DFT results

Calculations on a 2D form of manganese bismuth aluminum telluride (MnBiAlTe4) with GGA-PBE yield a largest local magnetic moment (spin contribution) of 4.158 Bohr magnetons.

With HSE, we obtain for ordered In0.5Ga0.5N (P3m1) a computed E_g of 1.26 eV. Experimentally, In0.5Ga0.5N (alloy, wurtzite, P63mc) has a band gap of 1.75 eV (film, 295 K, optical absorption).

Calculations on ZnIn2Se4 (Ama2) with PET-OMAD-S+D3(BJ) (machine-learned potential) yield a bulk modulus B of 40 GPa.

Calculations on K2NaAsCl6 (Fm-3m) (under 2 GPa pressure) with GGA-PBE yield a direction-averaged hole mass m_h (harmonic mean) of 2.157 m_0.